First-principles data

r2SCAN+DMFT at 600 K with a fixed double counting, paramagnetic run on tetragonal Fe7Ga (I4/mmm) finished: DMFT bandgap Eg in the PM phase = 0.0 eV, largest single-axis instantaneous local moment from dynamical mean-field theory = 2.60 μB, largest long-time local moment (z component, paramagnetic DMFT) = 2.31 μB
PBEsol+DMFT at 600 K with a fixed double counting, paramagnetic run on spinel tricobalt tetraselenide finished: DMFT bandgap Eg in the PM phase = 0.0 eV, correlation-induced mass enhancement calculated with DMFT = 1.99, coefficient of the T-linear electronic heat capacity per formula unit in DMFT = 23.2 mJ/(mol K²), largest single-axis instantaneous local moment from dynamical mean-field theory = 1.73 μB, largest long-time local moment (z component, paramagnetic DMFT) = 1.05 μB
r2SCAN+DMFT at 600 K with a fixed double counting, paramagnetic run on C54 titanium digermanide finished: DMFT bandgap Eg in the PM phase = 0.0 eV, correlation-induced mass enhancement calculated with DMFT = 1.12, coefficient of the T-linear electronic heat capacity per formula unit in DMFT = 2.7 mJ/(mol K²), largest single-axis instantaneous local moment from dynamical mean-field theory = 1.60 μB, largest long-time local moment (z component, paramagnetic DMFT) = 0.07 μB; vs measured: band gap = 0 eV (metallic, no gap)
r2SCAN+DMFT at 600 K with a fixed double counting, paramagnetic run on orthorhombic MoMn2B4 (Immm) finished: DMFT bandgap Eg in the PM phase = 0.0 eV, largest single-axis instantaneous local moment from dynamical mean-field theory = 2.26 μB, largest long-time local moment (z component, paramagnetic DMFT) = 1.33 μB
PBEsol+DMFT at 600 K with a fixed double counting, paramagnetic run on TaMn2B4 (Immm) finished: DMFT bandgap Eg in the PM phase = 0.0 eV, largest single-axis instantaneous local moment from dynamical mean-field theory = 2.48 μB, long-lived local magnetic moment (DMFT) = 1.73 μB
r2SCAN+DMFT at 300 K with a fixed double counting, paramagnetic run on orthorhombic FeCoB (Fmmm), double counting: fixed, bands: r2scan, kelvin: 300 finished: DMFT bandgap Eg in the PM phase = 0.0 eV, largest long-time local moment (z component, paramagnetic DMFT) = 0.80 μB, largest single-axis instantaneous local moment from dynamical mean-field theory = 1.95 μB
PBEsol+DMFT at 600 K with U = 3.1 eV and J = 0 eV, paramagnetic run on tetragonal Sr4Nb3O10 (I4/mmm), u: 3.1, j: 0.0, double counting: following, bands: pbesol, kelvin: 600 finished: DMFT bandgap Eg in the PM phase = 0.0 eV, correlation-induced mass enhancement calculated with DMFT = 1.23, coefficient of the T-linear electronic heat capacity per formula unit in DMFT = 14.6 mJ/(mol K²), largest long-time local moment (z component, paramagnetic DMFT) = 0.19 μB, largest single-axis instantaneous local moment from dynamical mean-field theory = 1.42 μB
PBEsol+DMFT at 600 K with a fixed double counting, paramagnetic run on tetragonal WAl (P4/nmm) finished: DMFT bandgap Eg in the PM phase = 0.0 eV, correlation-induced mass enhancement calculated with DMFT = 1.07, coefficient of the T-linear electronic heat capacity per formula unit in DMFT = 2.2 mJ/(mol K²), equal-time local moment from DMFT = 1.704 μB, long-lived local magnetic moment (DMFT) = 0.00 μB
r2SCAN+DMFT at 600 K with a fixed double counting, paramagnetic run on hexagonal V2RuN (P63/mmc) finished: DMFT bandgap Eg in the PM phase = 0.0 eV, correlation-induced mass enhancement calculated with DMFT = 1.21, coefficient of the T-linear electronic heat capacity per formula unit in DMFT = 6.3 mJ/(mol K²), largest single-axis instantaneous local moment from dynamical mean-field theory = 1.77 μB, largest long-time local moment (z component, paramagnetic DMFT) = 0.13 μB
r2SCAN+DMFT at 600 K with a fixed double counting, paramagnetic run on Co2ZnGe (Fm-3m) finished: DMFT bandgap Eg in the PM phase = 0.0 eV, correlation-induced mass enhancement calculated with DMFT = 1.48, coefficient of the T-linear electronic heat capacity per formula unit in DMFT = 7.5 mJ/(mol K²), equal-time local moment from DMFT = 1.331 μB, long-lived local magnetic moment (DMFT) = 0.20 μB
r2SCAN+DMFT at 600 K with a fixed double counting, paramagnetic run on MAX-phase V2GaC finished: DMFT bandgap Eg in the PM phase = 0.0 eV, correlation-induced mass enhancement calculated with DMFT = 1.20, coefficient of the T-linear electronic heat capacity per formula unit in DMFT = 6.2 mJ/(mol K²), largest single-axis instantaneous local moment from dynamical mean-field theory = 1.77 μB, largest long-time local moment (z component, paramagnetic DMFT) = 0.10 μB
r2SCAN+DMFT at 600 K with a fixed double counting, paramagnetic run on tetragonal Ti5SnSb2 (I4/mcm) finished: DMFT bandgap Eg in the PM phase = 0.0 eV, correlation-induced mass enhancement calculated with DMFT = 1.25, coefficient of the T-linear electronic heat capacity per formula unit in DMFT = 23.7 mJ/(mol K²), largest single-axis instantaneous local moment from dynamical mean-field theory = 1.65 μB, largest long-time local moment (z component, paramagnetic DMFT) = 0.23 μB
PBEsol+DMFT at 600 K with U = 5.1 eV and a fixed double counting, paramagnetic run on tetragonal TiGa2 (I41/amd), u: 5.1, double counting: fixed, bands: pbesol, kelvin: 600 finished: DMFT bandgap Eg in the PM phase = 0.0 eV, correlation-induced mass enhancement calculated with DMFT = 1.19, coefficient of the T-linear electronic heat capacity per formula unit in DMFT = 2.5 mJ/(mol K²), largest long-time local moment (z component, paramagnetic DMFT) = 0.10 μB, largest single-axis instantaneous local moment from dynamical mean-field theory = 1.649 μB
r2SCAN+DMFT at 600 K with a fixed double counting, paramagnetic run on cubic Mn3Co4Si (Im-3m), double counting: fixed, bands: r2scan, kelvin: 600 finished: DMFT bandgap Eg in the PM phase = 0.0 eV, largest long-time local moment (z component, paramagnetic DMFT) = 3.17 μB, largest single-axis instantaneous local moment from dynamical mean-field theory = 3.41 μB
PBEsol+DMFT at 600 K with U = 7.6 eV and a fixed double counting, paramagnetic run on tetragonal Sc4Fe4Ge7 (I4/mmm), u: 7.6, double counting: fixed, bands: pbesol, kelvin: 600 finished: DMFT bandgap Eg in the PM phase = 0.0 eV, correlation-induced mass enhancement calculated with DMFT = 2.23, coefficient of the T-linear electronic heat capacity per formula unit in DMFT = 105.2 mJ/(mol K²), largest long-time local moment (z component, paramagnetic DMFT) = 0.99 μB, largest single-axis instantaneous local moment from dynamical mean-field theory = 1.98 μB
PBEsol+DMFT at 600 K with a fixed double counting, paramagnetic run on Heusler Co2TiAl finished: DMFT bandgap Eg in the PM phase = 0.0 eV, correlation-induced mass enhancement calculated with DMFT = 1.71, coefficient of the T-linear electronic heat capacity per formula unit in DMFT = 19.6 mJ/(mol K²), largest single-axis instantaneous local moment from dynamical mean-field theory = 1.58 μB, long-lived local magnetic moment (DMFT) = 0.37 μB
r2SCAN+DMFT at 600 K with a fixed double counting, paramagnetic run on monoclinic La8CoNi2 (C2/m) finished: DMFT bandgap Eg in the PM phase = 0.0 eV, correlation-induced mass enhancement calculated with DMFT = 1.00, coefficient of the T-linear electronic heat capacity per formula unit in DMFT = 21.3 mJ/(mol K²), largest single-axis instantaneous local moment from dynamical mean-field theory = 1.36 μB, largest long-time local moment (z component, paramagnetic DMFT) = 0.10 μB
r2SCAN+DMFT at 600 K, paramagnetic run on orthorhombic CaVO3 (Pnma), double counting: following, kelvin: 600 finished: DMFT bandgap Eg in the PM phase = 0.0 eV
PBEsol+DMFT at 600 K with a fixed double counting, paramagnetic run on Mo2GaC MAX phase (P63/mmc) finished: DMFT bandgap Eg in the PM phase = 0.0 eV, correlation-induced mass enhancement calculated with DMFT = 1.11, coefficient of the T-linear electronic heat capacity per formula unit in DMFT = 5.9 mJ/(mol K²), equal-time local moment from DMFT = 1.753 μB, long-lived local magnetic moment (DMFT) = 0.10 μB; vs measured: band gap = 0 eV (a metal, no gap)
r2SCAN+DMFT at 600 K with a fixed double counting, paramagnetic run on orthorhombic TiNiAs (Pnma) finished: DMFT bandgap Eg in the PM phase = 0.0 eV, correlation-induced mass enhancement calculated with DMFT = 1.30, coefficient of the T-linear electronic heat capacity per formula unit in DMFT = 5.2 mJ/(mol K²), largest single-axis instantaneous local moment from dynamical mean-field theory = 1.60 μB, largest long-time local moment (z component, paramagnetic DMFT) = 0.20 μB
r2SCAN+DMFT at 600 K with a fixed double counting, paramagnetic run on hexagonal Ti6ZnSn (P-6m2), double counting: fixed, bands: r2scan, kelvin: 600 finished: DMFT bandgap Eg in the PM phase = 0.0 eV, correlation-induced mass enhancement calculated with DMFT = 1.24, coefficient of the T-linear electronic heat capacity per formula unit in DMFT = 14.2 mJ/(mol K²), long-lived local magnetic moment (DMFT) = 0.16 μB, equal-time local moment from DMFT = 1.665 μB
PBEsol+DMFT at 600 K with a fixed double counting, paramagnetic run on NiAs-type NiBi (P63/mmc) finished: DMFT bandgap Eg in the PM phase = 0.0 eV, correlation-induced mass enhancement calculated with DMFT = 1.27, coefficient of the T-linear electronic heat capacity per formula unit in DMFT = 3.2 mJ/(mol K²), largest single-axis instantaneous local moment from dynamical mean-field theory = 0.95 μB, largest long-time local moment (z component, paramagnetic DMFT) = 0.07 μB; vs measured: band gap = 0 eV (B8_1, a metal, no gap)
PBEsol+DMFT at 600 K with U = 4.3 eV and a fixed double counting, paramagnetic run on cubic Nb3Co3C (Fd-3m), u: 4.3, double counting: fixed, bands: pbesol, kelvin: 600 finished: DMFT bandgap Eg in the PM phase = 0.0 eV, correlation-induced mass enhancement calculated with DMFT = 1.34, coefficient of the T-linear electronic heat capacity per formula unit in DMFT = 22.2 mJ/(mol K²), largest long-time local moment (z component, paramagnetic DMFT) = 0.35 μB, largest single-axis instantaneous local moment from dynamical mean-field theory = 1.73 μB
PBEsol+DMFT at 600 K with a fixed double counting, paramagnetic run on FePd4Pt5 (Cmmm) finished: DMFT bandgap Eg in the PM phase = 0.0 eV, largest single-axis instantaneous local moment from dynamical mean-field theory = 3.10 μB, long-lived local magnetic moment (DMFT) = 2.97 μB